Calculated properties

| Formula | Space group | Method | Result | experiment |
|---|---|---|---|---|
| LiKSe | P4/nmm | PET-OMAD-S (machine-learned potential) | elastic modulus C44 13.68 GPa; Poisson's ratio (Voigt–Reuss–Hill average) 0.242; longitudinal sound velocity v_l (polycrystalline) 3.938 km/s; S-wave velocity of the polycrystalline material 2.298 km/s; Debye temperature from elastic constants 263.9 K | - |
| Cd2BaP2 | P-3m1 | PET-OMAD-S (machine-learned potential) | elastic modulus C44 30.95 GPa; Poisson's ratio (Voigt–Reuss–Hill average) 0.254; longitudinal sound velocity v_l (polycrystalline) 4.136 km/s; S-wave velocity of the polycrystalline material 2.376 km/s; Debye temperature from elastic constants 269.6 K | - |
| thallium (Tl) | Im-3m | PBE | elastic modulus C44 9.67 GPa; Poisson's ratio (Voigt–Reuss–Hill average) 0.393; longitudinal sound velocity v_l (polycrystalline) 1.794 km/s; S-wave velocity of the polycrystalline material 0.754 km/s; Debye temperature from elastic constants 80.33 K | C44 = 12 GPa (at 523 K, by inelastic neutron scattering); Tl (P63/mmc): Poisson's ratio = 0.45 (polycrystal, 295 K), transverse speed of sound = 480 m/s, or 0.48 km/s, Debye temperature = 78 K (low-temperature value); Tl (hcp, P63/mmc): longitudinal speed of sound = 1630 m/s |
| Al3AsSb2 | I-4m2 | PET-OMat-S (machine-learned potential) | elastic modulus C44 40.36 GPa; Poisson's ratio (Voigt–Reuss–Hill average) 0.254; hardness (Vickers, empirical estimate) 4.760 GPa; longitudinal sound velocity v_l (polycrystalline) 4.913 km/s; S-wave velocity of the polycrystalline material 2.820 km/s; Debye temperature from elastic constants 307.5 K | - |
| B4 magnesium sulfide | - | PET-OMAD-S (machine-learned potential) | elastic modulus C44 16.11 GPa; Poisson's ratio (Voigt–Reuss–Hill average) 0.373; longitudinal sound velocity v_l (polycrystalline) 6.058 km/s; S-wave velocity of the polycrystalline material 2.724 km/s; Debye temperature from elastic constants 323.9 K | - |